Sn5Si7 (space group #156)
functional: SevenNet-l3i5 (machine-learned potential)
formation energy: 0.18 eV per atom

B1 TiC
functional: PBE
formation energy: -0.88 eV per atom
measured: formation enthalpy -186 kJ/mol (give or take 0.093, at 298 K)

HfZrCN (space group #156)
functional: LDA
remark: doubtful: it includes the strain energy of another functional's geometry
formation energy: -1.43 eV per atom

Hf2Si2PBr (space group #99)
functional: r2SCAN+SOC
remark: doubtful: it includes the strain energy of another functional's geometry
formation energy: -0.79 eV per atom

PbZnTe2 (space group R-3m)
functional: PET-OMat-S (machine-learned potential)
formation energy: -0.28 eV per atom

In4AlAs5 (space group #160)
functional: r2SCAN+D3(BJ)
remark: doubtful: it includes the strain energy of another functional's geometry
formation energy: -0.40 eV per atom

Y2Sc3N5 (space group #12)
functional: MACE-MPA-0+D3(BJ) (machine-learned potential)
formation energy: -1.97 eV per atom

AuSn (space group #221)
functional: MACE-MPA-0 (machine-learned potential)
formation energy: -0.06 eV per atom
measured: AuSn (hexagonal, P63/mmc): formation enthalpy -30.5 kJ/mol (298 K)

BaCaTi2O6 (space group #44)
functional: r2SCAN
remark: doubtful: it includes the strain energy of another functional's geometry
formation energy: -3.38 eV per atom

BAlSbAs (space group Cm)
functional: r2SCAN
remark: doubtful: it includes the strain energy of another functional's geometry
formation energy: 0.07 eV per atom

HfTiW2Si4 (space group #25)
functional: PBEsol
formation energy: -0.32 eV per atom

HgZn3S4 (space group #156)
functional: PBE
formation energy: -0.60 eV per atom

CdPTe3 (space group #12)
functional: PBE+D3(BJ)
formation energy: -0.03 eV per atom

PbGa (space group I-4m2)
functional: PBE
formation energy: 0.17 eV per atom

SnGeSiS6 (space group #9)
functional: r2SCAN
formation energy: -0.50 eV per atom

BaSrHf2O6 (space group #225)
functional: WC
formation energy: -3.58 eV per atom

V4C3N (space group #221)
functional: r2SCAN
remark: doubtful: it includes the strain energy of another functional's geometry
formation energy: -0.69 eV per atom

Li2BiNbO6 (space group R3)
functional: MACE-MPA-0 (machine-learned potential)
formation energy: -1.96 eV per atom

Mn6AlBSb (space group P-6), spins ferromagnetic
functional: WC
remark: doubtful: it includes the strain energy of another functional's geometry
formation energy: -0.01 eV per atom

GeAs2STe3, sheet
functional: LDA
formation energy: -0.06 eV per atom

Mo3CB2 (space group Amm2)
functional: r2SCAN+SOC
remark: doubtful: it includes the strain energy of another functional's geometry
formation energy: -0.07 eV per atom

Na2Mn2Sb2O7 (space group #164)
functional: PBE+U
formation energy: -1.76 eV per atom

CaMoTe2Cl (space group #119)
functional: LDA
formation energy: -0.63 eV per atom

Ag2SrSnS4 (space group #12)
functional: PBEsol
formation energy: -0.67 eV per atom